α-Zr (space group P63/mmc), at 4 GPa by r2SCAN meta-GGA → volume 22.6 Å³ per atom; vs measured: Zr (P63/mmc) at ambient pressure: volume = 23.28 Å³/atom (diffraction)
TiRu2 (space group I4/mcm) by SevenNet-l3i5 (machine-learned potential) → volume 15.1 Å³ per atom
delta-HAlO2 (space group Pmn21, #31), biaxial ε∥ = +1.5%, (001) plane by PBE+D3(BJ) → volume 7.3 Å³ per atom; vs measured: unstrained HAlO2 (Pmn21): volume = 7.05 Å³/atom (diffraction)
ordered ZnSe0.5S0.5 (space group P-4m2, #115) by DFT (PBEsol) → volume 20.8 Å³ per atom
2H-silicon, +1.5% uniaxial strain parallel to [11-20] by DFT (PBE) → volume 20.7 Å³ per atom; vs measured: unstrained Si (Fd-3m): volume = 20.02 Å³/atom (298 K, diffraction)
alpha-titanium by spline MEAM (force field) → volume 17.4 Å³ per atom; vs measured: volume = 17.64 Å³/atom (diffraction)
antifluorite lithium sulphide by DFT (PBEsol) → volume 15.1 Å³ per atom; vs measured: volume = 15.62 Å³/atom (diffraction)
rock salt strontium sulphide, +3.6% uniaxial strain parallel to [111] by r2SCAN meta-GGA → volume 28.1 Å³ per atom; vs measured: unstrained SrS (Fm-3m): volume = 27.27 Å³/atom (diffraction)
Ag2HgI4 (space group P-42m) by DFT (PBEsol) → volume 36.2 Å³ per atom; vs measured: volume = 36.41 Å³/atom (diffraction)
fcc Ir (space group Fm-3m) by PW91 → volume 14.5 Å³ per atom; vs measured: volume = 14.15 Å³/atom (diffraction)
cubic gallium(III) arsenide, biaxial ε∥ = -4.5%, (111) plane by GFN1-xTB (tight binding) → volume 22.6 Å³ per atom; vs measured: unstrained GaAs (F-43m): volume = 22.59 Å³/atom (diffraction)
ordered In0.5Al0.5P (space group P-4m2, #115) by DFT (PBEsol) → volume 22.8 Å³ per atom
B3 aluminium phosphide by GFN1-xTB (tight binding) → volume 21.5 Å³ per atom
InAlSb2 (space group P3m1) by PET-OMAD-S (machine-learned potential) → volume 31.7 Å³ per atom
RbAuTe (space group P63/mmc) by r2SCAN meta-GGA → volume 33.9 Å³ per atom; vs measured: volume = 32.81 Å³/atom (diffraction)
WRb (space group Pm-3m, #221) by PET-OMAD-S (machine-learned potential) → volume 24.9 Å³ per atom